Simulation summary

| Formula | Symmetry | Case | Functional | Remark | Result | lab value |
|---|---|---|---|---|---|---|
| Ti4TaCu3 | P4/mmm | - | GGA-PBEsol | - | formation energy from the elements -0.03 eV atom⁻¹ | - |
| hexagonal VCoGe | P6_3/mmc, #194 | biaxial ε_∥ = -0.8%, (0001) plane | HSE06 hybrid DFT | doubtful: the average over energy may be far from the value at the Fermi level itself, and can even change the other way | density of states N(E) averaged over approximately E_F ± 0.2 eV 0.714 states/eV per atom | - |
| triclinic SnC4Si | P1, #1 | - | GGA-PBEsol | doubtful: the cells may differ in a second way, such as a distortion that only some of them made, so their differences needn't come from the stated change | V/N 11.1 Å³ per atom | - |
| L12 MnPt3 | Pm-3m, #221 | biaxial ε_∥ = +2%, (111) plane | AM05 | - | density of states N(E) averaged over approximately E_F ± 0.2 eV 0.826 states/eV per atom; average band velocity magnitude at E_F 3.963 10⁵ m/s; near-E_F spin polarization 27.31 %; largest single-site spin moment (m_max) 3.707 μ_B; strain-induced change in total energy 14.89 meV atom⁻¹; average in-plane stress (σ_xx + σ_yy)/2 (tensile > 0) 8.013 GPa | unstrained MnPt3 (Cu3Au type, Pm-3m): ordered moment 3.6 μB (for Mn, 77 K, atomically ordered) |
| rhombohedral Al2O3 | R3m, #160 | ε_biax = +3% in the (0001) plane, all other strains zero | r2SCAN meta-GGA | - | average nearest-neighbor distance ⟨d_NN⟩ 1.895 Å; shortest Al–neighbor distance in the first coordination shell 1.786 Å; maximum first-shell bond length around aluminum 2.030 Å | - |
| cubic ZnPtAs | F-43m, #216 | - | HSE06 hybrid DFT | - | density of states N(E) averaged over approximately E_F ± 0.2 eV 0.319 states/eV per atom; average band velocity magnitude at E_F 9.234 10⁵ m/s | - |
| tetragonal CsCd2GaSe4 | I-42m, #121 | - | r2SCAN+D4 | doubtful | long-wavelength index of refraction (isotropic average) 2.637 | - |
| cubic BaSrCrTaO6 | F-43m, #216 | at a pressure of 4 GPa | r2SCAN meta-GGA | not the ground state; without LO-TO splitting | highest-frequency Γ mode without LO–TO splitting 851 cm^-1 | - |
| rhombohedral TlPbBr3 | R3c, #161 | - | HSE06 hybrid DFT | - | calculated E_g 3.22 eV | - |
| trigonal InAl2NP2 | P3m1, #156 | at a pressure of 16 GPa | PET-OMat-S (machine-learned potential) | - | V/N 16.7 Å³ per atom | - |
| rhombohedral TiTa4 | R-3m, #166 | - | GGA-PBEsol | - | single-crystal elastic constant C33 271.3 GPa; single-crystal elastic constant C44 48.70 GPa; ħω_p (directional average) 6.296 eV; ω_p (basal plane) 6.283 eV; c-axis unscreened plasma energy 6.322 eV; product of resistivity and electron mean free path, averaged over directions 5.682 10⁻¹⁶ Ω m² | - |
| cubic Hf3TiRh4Bi4 | P-43m, #215 | - | GGA-PBEsol | doubtful | low-frequency dielectric constant 27.9 | - |
| tetragonal TiTaZrAl5 | P4/mmm, #123 | - | PET-OMat-S (machine-learned potential) | - | lowest ω_opt(Γ) (< 0 if imaginary) 124.7 cm^-1 | - |
| hexagonal ScTiB4 | P6/mmm, #191 | superlattice with 1/1 periodicity | PET-OMAD-S (machine-learned potential) | - | V/N 9.1 Å³ per atom | - |
| TiAl3 | Pm-3m | at 12 GPa | MACE-MPA-0 (machine-learned potential) | - | V/N 14.3 Å³ per atom | - |
| rhombohedral Nb2W3 | R-3m, #166 | - | OFR2 | - | V/N 16.4 Å³ per atom | - |
| rhombohedral MgZnSe2 | R-3m, #166 | ε_biax = -3.6% in the (10-10) plane, all other strains zero | ωB97X | - | calculated E_g 5.51 eV | - |
| orthorhombic Co4HfTiSi4 | Cmmm, #65 | - | r2SCAN meta-GGA | - | electron-phonon mass enhancement parameter λ 0.255; electron mean free path at 300 K 7.959 nm | - |
| Sc3In2AlN6 | Amm2 | - | SevenNet-l3i5 (machine-learned potential) | - | lowest ω_opt(Γ) (< 0 if imaginary) -170.8 cm^-1 | - |
| tetragonal Ag6TaNbS8 | P-4m2, #115 | - | BLYP | - | CBM effective mass 1.46 m_e | - |
| tetragonal SrMoSe4 | I4_1/a, #88 | - | WC | doubtful: it includes the strain energy of another functional's geometry | formation energy from the elements -0.71 eV atom⁻¹ | - |
| orthorhombic Nb5Cr | Cmmm, #65 | - | PET-OMat-S (machine-learned potential) | - | formation energy from the elements 0.07 eV atom⁻¹ | - |
| rhombohedral SnGeSeTe | R3m, #160 | - | r2SCAN meta-GGA | - | hole effective mass (harmonic mean over directions) 0.190 m_e | - |
| NdNi4Cd | F-43m | - | GGA-PBEsol | - | V/N 14.1 Å³ per atom | - |
| rhombohedral Ni2Cu3 | R-3m, #166 | - | r2SCAN meta-GGA | without LO-TO splitting | highest-frequency Γ mode without LO–TO splitting 282 cm^-1 | - |
| rhombohedral Mo2Cr3Fe | R-3m, #166 | at a pressure of 8 GPa | r2SCAN meta-GGA | - | unit-cell parameter a 4.651 Å; unit cell dimension c 11.77 Å; crystallographic density D_x 9.117 g/cc; average nearest-neighbor distance ⟨d_NN⟩ 2.470 Å; shortest Cr–neighbor distance in the first coordination shell 2.326 Å; maximum first-shell bond length around chromium 2.378 Å | - |
| cubic MgZn3Te4 | P-43m, #215 | ε_biax = +3% in the (110) plane, all other strains zero | DFT-LDA | - | calculated E_g 1.03 eV | unstrained MgZn3Te4 (alloy, F-43m): band gap 2.4 eV (UV-vis-NIR transmittance) |
| monoclinic La3NOS2 | C2/m, #12 | - | r2SCAN meta-GGA | - | calculated smallest direct gap 2.278 eV | - |
| HfZr2O | Cmmm | - | GGA-PBEsol | - | electron-phonon resistivity at 300 K 23.0 μΩ cm | - |
| tetragonal MnN | I4/mmm, #139 | - | vdW-DF-cx | - | calculated E_g 0.00 eV | - |
| monoclinic Na2TeBr3Cl3 | Cm, #8 | - | r2SCAN meta-GGA | without LO-TO splitting | highest-frequency Γ mode without LO–TO splitting 266 cm^-1 | - |
| cubic PtGaGe | F-43m, #216 | - | r2SCAN meta-GGA | - | unit-cell parameter a 5.968 Å; crystallographic density D_x 10.55 g/cc; average nearest-neighbor distance ⟨d_NN⟩ 2.584 Å; mean interatomic distance between gallium and its 4 nearest neighbouring atoms 2.584 Å | - |